compound, symmetry, case, method, remark, result, observed
Mo2SSe2Te, R3m, -, MS0, -, calculated bandgap energy 0.53 eV, -
HfZr2GeO8, Cmm2, in the HfTi2GeO8 lattice, r2SCAN meta-GGA, without LO-TO splitting, highest-frequency Γ mode without LO–TO splitting 929 cm^-1, -
SrScIn, P4/nmm, -, DFT (PBEsol), -, formation enthalpy -0.34 eV/atom, -
MoSn2S6, R-3, -, rVV10, -, C44 12.53 GPa; VRH Poisson's ratio 0.262, -
cubic perovskite BaMoO3, Pm-3m, -3% uniaxial strain along [111], r2SCAN meta-GGA, -, average DOS within approximately ±0.2 eV of the Fermi level 0.376 states/eV per atom; E(ε) − E(0) 9.290 meV per atom; uniaxial tensile stress (negative in compression) -7.594 GPa, -
Ba2AgAu4As3, P-4m2, in the Ba2AgAu4Sb3 lattice, PET-OMAD-S (machine-learned potential), without LO-TO splitting, highest-frequency Γ mode without LO–TO splitting 143 cm^-1, -
In6GaAs3Sb4, Cm, at 4 GPa, DFT (PBEsol), -, lowest optical phonon frequency at Γ (imaginary shown as negative) 23.27 cm^-1, -
CuIr3, Cmmm, +2.4% uniaxial strain along [100], optB88-vdW, -, average DOS within approximately ±0.2 eV of the Fermi level 1.620 states/eV per atom; average band velocity magnitude at EF 2.969 10⁵ m/s; E(ε) − E(0) 7.208 meV per atom; uniaxial tensile stress (negative in compression) 6.421 GPa, -
NbCo3Al2, P4/mmm, at 5 GPa, HSEsol, -, average DOS within approximately ±0.2 eV of the Fermi level 0.299 states/eV per atom, -
CoMoN2, P63/mmc, -, optPBE-vdW, -, lowest optical phonon frequency at Γ (imaginary shown as negative) 64.67 cm^-1, -
CsGaAsH, P3m1, -, DFT-LDA, -, CBM effective mass 0.08 mₑ, -
Ge2HfO4, P42/mbc, -, r2SCAN meta-GGA, -, mass per unit volume 5.907 g/cm3; mean nearest-neighbour distance 1.988 Å; cell parameter a 8.427 Å; lattice parameter c 6.140 Å; mean bond length between the Ge site and its 3 nearest neighbours 1.982 Å, -
Ru4Hf3Si, Im-3m, -, r2SCAN meta-GGA, -, volume 15.6 Å3/atom, -
BeOsSn, I4mm, -, LAK, -, CBM effective mass 0.48 mₑ, -
Ta3B2S, P63/mmc, -, HSE06 hybrid DFT, -, average DOS within approximately ±0.4 eV of the Fermi level 0.277 states/eV per atom, -
VRh2Ga, Fm-3m, -, PET-OMat-S (machine-learned potential), -, lowest optical phonon frequency at Γ (imaginary shown as negative) 119.4 cm^-1, -
θ-MnN, I4/mmm, uniaxial strain ∥ [110]: +3%, DFT (PBEsol), -, volume 8.6 Å3/atom, -
Sr2Cu2Al, Immm, -, optB86b-vdW, doubtful: it includes the strain energy of another functional's geometry, formation enthalpy -0.18 eV/atom, -
SiP, R-3m, at 1.5 GPa, rev-vdW-DF2, without LO-TO splitting, highest-frequency Γ mode without LO–TO splitting 549 cm^-1, SiP (Cmc21) at ambient pressure: highest zone-centre phonon 554 cm⁻¹ (polarised Raman)
SrCaAuAl, Amm2, in the SrCaAuZn lattice, v2-sregTM, -, average DOS within approximately ±0.2 eV of the Fermi level 0.835 states/eV per atom; average band velocity magnitude at EF 4.111 10⁵ m/s, -
SrZnF4, I41/a, -, r2SCAN meta-GGA, -, lowest optical phonon frequency at Γ (imaginary shown as negative) 65.05 cm^-1; mean clamped-ion dielectric constant 2.217; polarization-averaged long-wavelength refractive index 1.489; double refraction (ne − no) -0.005, "refractive index 1.455 (at 589 nm, mean index of uniaxial crystal)"
Ge5Si2C, P3m1, uniaxial strain ∥ [11-20]: +1.5%, DFT (PBEsol), -, volume 19.4 Å3/atom, -
GeHfO3, R3m, -, DFT (PBEsol), -, B0 125 GPa, -
Ca3BAsO3, P63/mmc, -, PET-OMAD-S+D3(BJ) (machine-learned potential), -, B0 70 GPa, -
FrRbK2OBr2, I4mm, -, DFT (PBEsol), -, formation enthalpy -1.53 eV/atom, -
MoVAl6, P4/mmm, -, DFT-LDA, -, volume 14.3 Å3/atom, -
Ge3STe2, Cm, -, DFT (PBEsol), -, vt (polycrystal) 2.270 km s⁻¹; elastic-constant Debye temperature TD 259.6 K, -
Al, Fm-3m, "-3.6% uniaxial strain along [111], other dimensions held", DFT (PBEsol), "doubtful: the k-mesh, or the interpolation on it, may be too coarse", E(ε) − E(0) 11.28 meV per atom; uniaxial tensile stress (negative in compression) -6.923 GPa, -
Fr2CuF5, P4/mmm, -, LAK, -, maximum site-projected spin moment 1.219 μ_B, -
Fr2MnI2Cl4, I4/mmm, -0.5% equibiaxial strain in (001), HSE06 hybrid DFT, -, calculated bandgap energy 0.49 eV, -
Sn2InN, R-3m, -, MACE-MPA-0 (machine-learned potential), -, formation enthalpy 0.31 eV/atom, -
AlSb, P63/mmc, -2% equibiaxial strain in (0001), HSE06 hybrid DFT, -, calculated bandgap energy 0.00 eV, "unstrained AlSb (cubic, F-43m): band gap 1.62 eV (298 K)"